Calculated properties

## InAlSe₃ in No. 8
PBE+D3(BJ) results
density: 5.279 g/cm³
mean distance to the nearest neighbour: 2.533 Å
lattice constant a: 6.630 Å
lattice constant b: 3.828 Å
lattice constant c: 9.389 Å
β of the conventional cell: 90.01 °

## CoZnO2 in R-3m, started as C2/m
PBE results
density: 6.584 g/cm³
mean distance to the nearest neighbour: 2.145 Å
lattice constant a: 2.989 Å
lattice constant c: 15.29 Å
shortest distance from Co to another atom: 2.145 Å

## LiCNi3 in Pm-3m
PBE results
density: 6.107 g/cm³
mean distance to the nearest neighbour: 2.034 Å
lattice constant a: 3.757 Å
mean distance from the Li site to its 12 nearest neighbours: 2.657 Å

## LuTiGe in No. 129
PBEsol results
density: 8.462 g/cm³
mean distance to the nearest neighbour: 2.774 Å
lattice constant a: 3.953 Å
lattice constant c: 7.420 Å
mean distance from the Lu site to its 9 nearest neighbours: 3.044 Å
observed: a = 3.973, c = 7.423 Å (powder X-ray diffraction)

## CuAu-ordered GaAlN₂ in No. 115
PBEsol results
density: 4.744 g/cm³
mean distance to the nearest neighbour: 1.908 Å
lattice constant a: 3.142 Å
lattice constant c: 4.423 Å
shortest distance from Ga to another atom: 1.948 Å

## octalithium silicate in No. 185
PBEsol results
density: 2.226 g/cm³
mean distance to the nearest neighbour: 1.841 Å
lattice constant a: 5.398 Å
lattice constant c: 10.62 Å
mean distance from the Si site to its 4 nearest neighbours: 1.651 Å
observed: a = 5.424, c = 10.626 Å (diffraction)

## La₃RuAl₂O₉ in No. 123
PBEsol results
density: 7.076 g/cm³
mean distance to the nearest neighbour: 2.051 Å
lattice constant a: 3.831 Å
lattice constant c: 11.44 Å
mean distance from the Ru site to its 6 nearest neighbours: 1.947 Å

## Be₄SeTe₃ in No. 115
PBEsol results
density: 4.978 g/cm³
mean distance to the nearest neighbour: 2.365 Å
lattice constant a: 3.892 Å
lattice constant c: 10.96 Å
mean distance from the Be site to its 4 nearest neighbours: 2.381 Å

## Zn₂Au₂O₅ in No. 164
PBE+D3(BJ) results
density: 9.516 g/cm³
mean distance to the nearest neighbour: 2.146 Å
lattice constant a: 3.278 Å
lattice constant c: 11.34 Å
mean distance from the Zn site to its 6 nearest neighbours: 2.207 Å

## NaLi2F3 in P-3m1
PBEsol results
density: 2.737 g/cm³
mean distance to the nearest neighbour: 2.090 Å

## CoCuCr₄O₈ in No. 216
PBEsol results
remark: not the ground state; doubtful
density: 5.494 g/cm³
mean distance to the nearest neighbour: 1.939 Å
lattice constant a: 8.214 Å
mean distance from the Cr site to its 6 nearest neighbours: 1.964 Å

## MnCoTi₂O₆ in No. 146
PBEsol results
remark: not the ground state
density: 5.042 g/cm³
mean distance to the nearest neighbour: 1.918 Å
lattice constant a: 5.022 Å
lattice constant c: 13.83 Å
mean distance from the Co site to its 6 nearest neighbours: 2.070 Å

## LiHTaNbO₆ in No. 146
PBE results
density: 5.612 g/cm³
mean distance to the nearest neighbour: 1.762 Å
lattice constant a: 5.163 Å
lattice constant c: 14.53 Å
mean distance from the H site to its 12 nearest neighbours: 2.555 Å

## CoFe in No. 141
PBEsol results
density: 8.822 g/cm³
mean distance to the nearest neighbour: 2.440 Å
lattice constant a: 3.451 Å
lattice constant c: 7.256 Å
mean distance from the Co site to its 12 nearest neighbours: 2.482 Å
observed: CoFe (wairauite, Pm-3m): density 8.23 g/cm³ (calculated from X-ray cell)

## YScO3 in P63/mmc
r2SCAN results
density: 4.449 g/cm³
mean distance to the nearest neighbour: 2.109 Å
lattice constant a: 3.570 Å
lattice constant c: 12.30 Å
shortest distance from Sc to another atom: 2.061 Å
observed: YScO3 (perovskite, Pnma): density 4.931 g/cm³ (from unit-cell volume)

## VZrS₂Se₂ in No. 164
PBE+D3(BJ) results
density: 5.040 g/cm³
mean distance to the nearest neighbour: 2.529 Å
lattice constant a: 3.491 Å
lattice constant c: 11.37 Å
mean distance from the Zr site to its 6 nearest neighbours: 2.648 Å

## W₃HfSe₆Te₂ in No. 156
PBE+D3(BJ) results
density: 9.211 g/cm³
mean distance to the nearest neighbour: 2.604 Å
lattice constant a: 3.421 Å
lattice constant c: 25.96 Å
mean distance from the Hf site to its 6 nearest neighbours: 2.631 Å

## RhCo in Imma
LDA results
remark: doubtful
density: 11.60 g/cm³
mean distance to the nearest neighbour: 2.521 Å
lattice constant a: 5.095 Å
lattice constant b: 7.218 Å
lattice constant c: 5.042 Å

## Zn3HgTe4 in P63mc
PBEsol results
density: 6.403 g/cm³
mean distance to the nearest neighbour: 2.651 Å
lattice constant a: 8.705 Å
lattice constant c: 7.170 Å
mean distance from the Hg site to its 4 nearest neighbours: 2.798 Å

## ZnPbSe₂ in No. 166
PBEsol results
density: 7.778 g/cm³
mean distance to the nearest neighbour: 2.768 Å
lattice constant a: 3.988 Å
lattice constant c: 20.02 Å
mean distance from the Zn site to its 6 nearest neighbours: 2.683 Å

## GeC₃ in No. 25
PBE+D3(BJ) results
density: 3.859 g/cm³
mean distance to the nearest neighbour: 1.539 Å
lattice constant a: 2.802 Å
lattice constant b: 6.567 Å
lattice constant c: 5.082 Å
mean distance from the Ge site to its 3 nearest neighbours: 1.831 Å

## Bi₂GaTlO₆ in No. 187
PBEsol results
density: 8.825 g/cm³
mean distance to the nearest neighbour: 2.119 Å
lattice constant a: 3.747 Å
lattice constant c: 12.19 Å
mean distance from the Tl site to its 2 nearest neighbours: 2.163 Å

## TaVC₂ in No. 123
PBEsol results
density: 10.62 g/cm³
mean distance to the nearest neighbour: 2.150 Å
lattice constant a: 3.050 Å
lattice constant c: 4.300 Å
mean distance from the Ta site to its 6 nearest neighbours: 2.154 Å

## ZrTiN₂ in No. 187, started as P3m1
r2SCAN results
density: 6.412 g/cm³
mean distance to the nearest neighbour: 2.194 Å
lattice constant a: 3.069 Å
lattice constant c: 5.305 Å
shortest distance from Ti to another atom: 2.175 Å